First-principles data

Compound	Symmetry	System	Functional	Remark	Result	experiment
rhombohedral NiO (nickel monoxide)	R-3m, no. 166	-	SCAN	-	maximum local spin moment 1.569 μ_B	ordered moment = 1.94 μB (for Ni, 2 K, neutron powder diffraction)
tetragonal hafnium niobium titanium oxide (HfNbTi2O8)	P-4m2, no. 115	-	GGA-PBE	-	atomic volume 10.6 Å^3/atom	-
antiperovskite Sc3AlC	-	on the lattice of Sc3GaC	GGA-PBE	-	mean nearest-neighbour (NN) spacing 2.427 angstrom; average nearest-neighbor distance at the 12-coordinate Al site 3.170 angstrom	-
orthorhombic Cs3Cl2Br	Immm, no. 71	-	GGA-PBEsol	-	lattice parameter along the a axis 4.942 angstrom; b 7.015 angstrom; unit-cell parameter c 14.86 angstrom; calculated density 3.543 g/cm3; mean nearest-neighbour (NN) spacing 3.456 angstrom; distance from bromine to the closest atom in its first coordination shell 3.508 angstrom	-
orthorhombic titanium nickel gallium boride (Ti3Ni3Ga2B)	Amm2, no. 38	+2% biaxial strain in the (001) plane	GGA-PBEsol	-	d_max from Ga to its first coordination shell 3.043 angstrom; ε_⊥ (normal to the (001) plane) -1.739 %	-
cubic lithium germanide (Li3Ge)	Fm-3m, no. 225	on the lattice of Li3Pb	PET-MAD-S 1.6 (machine-learned potential)	-	modulus of rigidity (Hill average) 11.98 GPa; Hill-averaged Young's modulus 27.94 GPa; C11 18.72 GPa; C12 11.59 GPa; C44 25.28 GPa; Poisson's ratio (Voigt–Reuss–Hill average) 0.167	-
arsenopyrite-type cobalt diantimonide	-	+1% biaxial strain in the (001) plane	GGA-PBEsol	-	lattice parameter along the a axis 6.503 angstrom; b 6.385 angstrom; unit-cell parameter c 6.472 angstrom; calculated density 8.451 g/cm3; mean nearest-neighbour (NN) spacing 2.513 angstrom; distance from cobalt to the closest atom in its first coordination shell 2.484 angstrom	CoSb2 (P21/c): a = 6.508, b = 6.388, c = 6.543 Å (powder, on the paper's own axes); unstrained CoSb2 (P21/c): density = 8.34 g/cm³ (300 K)
monoclinic Mo4S4SeTe3	Cm, no. 8	-1.6% biaxial strain in the (100) plane	GLLB-SC	doubtful	harmonic average of the effective mass of holes over crystal directions 1.083 mₑ	-
monoclinic SnGeS2	Cc, no. 9	-	vdW-DF-C09	-	conduction-band effective mass 0.21 mₑ	-
GeSiPAs	R3m	-	rev-vdW-DF2	-	enthalpy of formation 0.20 eV atom⁻¹	-
rhombohedral Sb	R-3m	-	r²SCAN	doubtful	electronic density of states near the Fermi level (within about 0.4 eV) 0.135 states/eV per atom	-
tetragonal lead aluminum zirconium oxide (PbAl2ZrO6)	I-42m, no. 121	-	MACE-MPA-0 (machine-learned potential)	-	atomic volume 10.8 Å^3/atom	-
monoclinic Ge2SSe3	C2, no. 5	-2.4% biaxial strain in the (001) plane	GGA-PBEsol	-	conduction-band effective mass 0.52 mₑ	-
rhombohedral VCrCN	R3m, no. 160	at 5 GPa	GGA-PBE	-	atomic volume 8.7 Å^3/atom	-
cubic CoNiAl intermetallic	F-43m, no. 216	-	GGA-PBEsol	-	enthalpy of formation 0.05 eV atom⁻¹	-
Hf3TiN4	P21/m	-2.4% biaxial strain in the (100) plane	GGA-PBEsol	-	d_max from Ti to its first coordination shell 2.226 angstrom; ε_⊥ (normal to the (100) plane) 1.848 %	-
monoclinic Ir2GeSi	P21, no. 4	-1.5% biaxial strain in the (001) plane	GGA-PBE	-	atomic volume 14.1 Å^3/atom	-
Pb4S3Te	R-3m	-	GGA-PBEsol	-	enthalpy of formation -0.50 eV atom⁻¹	-
rhombohedral TaWIr3Cu intermetallic	R3m, no. 160	-	GGA-PBE	-	calculated energy band gap 0.00 eV	-
trigonal copper bismuth oxide (CuBiO2)	P3m1, no. 156	at 16 GPa	GGA-PBE	-	atomic volume 14.1 Å^3/atom	-
Fe2CoPt2Ni3	Pmm2	-	GGA-PBEsol	-	lattice parameter along the a axis 3.589 angstrom; b 3.692 angstrom; unit-cell parameter c 7.195 angstrom; calculated density 12.83 g/cm3; mean nearest-neighbour (NN) spacing 2.486 angstrom	-
trigonal InGa3TeSe3	P3m1, no. 156	+3% biaxial strain in the (0001) plane	MACE-MPA-0+D3(BJ) (machine-learned potential)	-	atomic volume 28.1 Å^3/atom	-
trigonal CuP2SbSe6	P-31c, no. 163	-	PET-OMat-S+D3(BJ) (machine-learned potential)	-	atomic volume 23.4 Å^3/atom	-
orthorhombic AlBN2	Pmmn, no. 59	at 6 GPa	rev-vdW-DF2	-	calculated minimum direct energy gap 3.772 eV	-